Calculated properties

When PdNi5 (C2/m) (no spin) is calculated with DFT (PBEsol), the D(E) averaged from about 0.4 eV below to about 0.4 eV above E$_F$ is 2.320 states/eV per atom and the relative energy E$_{rel}$ (FM-initialized state taken as zero) is 58.00 meV per Ni atom.
When Ca$_2$Cu$_3$AlPb$_4$ (P$\bar{4}$m2) is calculated with r2SCAN meta-GGA, the D(E) averaged from about 0.2 eV below to about 0.2 eV above E$_F$ is 0.317 states/eV per atom.
When hexagonal Gd$_2$O$_3$ (P$\bar{3}$m1) (+1.8% shear strain between [11-20] and [1-100]) is calculated with PBEsol+SOC, the largest on-site spin moment is 6.736 μB and the largest single-atom μ$_{orb}$ (magnitude) is 0.016 μB.
When GaB$_4$As$_3$PSb (P1) (at 12 GPa) is calculated with HSE06 hybrid DFT, the calculated smallest direct gap is 2.330 eV and the hole effective mass (harmonic mean over directions) is 0.237 mₑ.
We ran HSE12s+SOC on YCuPb (P6$_3$/mmc) and found that its D(E) averaged from about 0.2 eV below to about 0.2 eV above E$_F$ is 0.225 states/eV per atom.
When Co$_3$NiAl$_2$ (Cm) (-1.6% biaxial strain in the (100) plane) is calculated with r2SCAN meta-GGA, the volume is 11.7 A^3/atom.
When PdCuSn4 (P4/mmm) (+1.5% uniaxial strain along [001]) is calculated with vdW-DF3-opt1, the D(E) averaged from about 0.2 eV below to about 0.2 eV above E$_F$ is 0.371 states/eV per atom.
When Ag$_2$Pd$_2$SbAs (P4mm) is calculated with vdW-DF-cx, the D(E) averaged from about 0.2 eV below to about 0.2 eV above E$_F$ is 0.380 states/eV per atom.
When In$_3$Al$_2$Sb$_2$As$_3$ (Imm2) (+3% biaxial strain in the (010) plane) is calculated with PET-OMat-S (machine-learned potential), the E(ε) − E(0) is 14.92 meV per atom and the mean in-plane stress σ$_∥$ (positive = tensile) is 2.640 GPa.
We ran DFT (PBEsol) on Pd5Ag2Sb (I4/mmm) and found that its elastic modulus C$_{33}$ is 195.7 GPa, its elastic modulus C$_{44}$ is 75.21 GPa, its Poisson's ratio (Hill) is 0.370, its v$_L$ (polycrystal) is 4.454 km/s, its speed of sound (shear waves, polycrystal) is 2.022 km/s and its Debye temperature derived from elastic moduli is 271.3 K.
We ran rev-vdW-DF2 on ZrOI2 (R3m) and found that its E$_f$ is -2.04 eV/atom.
When YZrTiNi$_9$ (R3m) (-2% biaxial strain in the (0001) plane) is calculated with vdW-DF2, the D(E) averaged from about 0.4 eV below to about 0.4 eV above E$_F$ is 1.055 states/eV per atom.
We ran rMS-RPBEl on Na$_2$TiF$_6$ (P$\bar{3}$1m) (on the lattice of Ag2TiF6) and found that its calculated smallest direct gap is 5.090 eV.
When In$_2$AsPO$_6$ (R3m) is calculated with r2SCAN+rVV10, the calculated smallest direct gap is 3.027 eV.
When FeAlSn (I4mm) (on the lattice of FeAlGe) is calculated with DFT (PBEsol), the v$_L$ (polycrystal) is 6.477 km/s, the speed of sound (shear waves, polycrystal) is 3.147 km/s and the Debye temperature derived from elastic moduli is 449.2 K.
We ran r2SCAN meta-GGA on BaSr$_2$MgTe$_4$ (Imma) and found that its conduction-band effective mass is 0.26 mₑ.
When Mg$_2$BeCd$_3$Se$_6$ (P3m1) is calculated with TASK, the conduction-band effective mass is 0.24 mₑ.
We ran DFT (PBEsol) on rock-salt TaC (Fm-3m) (-1.2% biaxial strain in the (111) plane) and found that its volume is 10.8 A^3/atom. When unstrained TaC (Fm-3m) is measured, the volume is 11.04 Å³/atom (diffraction).
We ran r2SCAN meta-GGA on Mn$_2$CoFe$_3$ (Cmmm) and found that its net magnetization is 2.68 μB/atom.
When Y$_2$ZnSnO$_6$ (C2/m) (at 5 GPa) is calculated with DFT (PBEsol), the calculated band gap is 2.70 eV.
When SrHOI (C2/m) is calculated with TASK (remark: doubtful), the hole effective mass (harmonic mean over directions) is 1.440 mₑ.
When ζ-Fe$_2$N is calculated with DFT (PBEsol), the D$_{calc}$ is 7.729 g cm⁻³, the mean nearest-neighbour (NN) spacing is 1.854 Å, the cell length a is 4.294 Å, the cell length b is 5.383 Å, the cell parameter along the c axis is 4.673 Å and the minimum pair distance r$_{min}$ around Fe sites is 1.854 Å. In experiments on it, a = 4.437, b = 5.541, c = 4.843 Å (on the paper's own axes). In experiments on Fe2N (phase not stated), the density is 7.08 g/cm³ (X-ray density).
We ran rVV10 on C$_2$N$_4$O$_4$S$_3$ (C2/c) (at 4.5 GPa) and found that its volume is 12.6 A^3/atom. As measured, C2N4O4S3 (C2/c) at ambient pressure has a volume of 15.61 Å³/atom (293 K, diffraction).
We ran rVV10 on Ta$_2$SnTe$_6$ (C2/m) and found that its ⟨d⟩ from the Sn site to its 6 NNs is 3.024 Å.
We ran rev-vdW-DF2 on TiMn$_2$Te$_6$ (C2/m) and found that its volume is 25.9 A^3/atom.
When Pt$_3$Ni (P4/mmm) (+1.6% uniaxial strain along [001], other dimensions held) is calculated with PBEsol+SOC, the net magnetization is 0.31 μB/atom.
We ran HSE06+D3 on C11H13ClN2O (P-1) (+1% uniaxial strain along [100]) (remark: doubtful) and found that its conduction-band effective mass is 4.76 mₑ.
We ran HSE06 hybrid DFT on CdZnSe$_2$ (Pmc2$_1$) and found that its volume is 25.9 A^3/atom.
We ran TASK on C$_{18}$H$_{16}$S$_2$ (P2$_1$/c) (at 3 GPa) (remark: doubtful) and found that its hole effective mass (harmonic mean over directions) is 2.687 mₑ.
We ran r2SCANh on MgLiCuSiSTe3 (P1) and found that its calculated band gap is 2.07 eV.
We ran DFT (PBEsol) on MnRh$_2$Ga (Fm$\bar{3}$m) and found that its E$_f$ is -0.50 eV/atom.
We ran r2SCAN meta-GGA on lonsdaleite (C) (remark: without LO-TO splitting) and found that its highest optical phonon frequency at Γ is 1328 cm-1. As measured, C (diamond, Fd-3m) has a highest zone-centre phonon of 1332 cm⁻¹ (single crystal, T2g, Raman).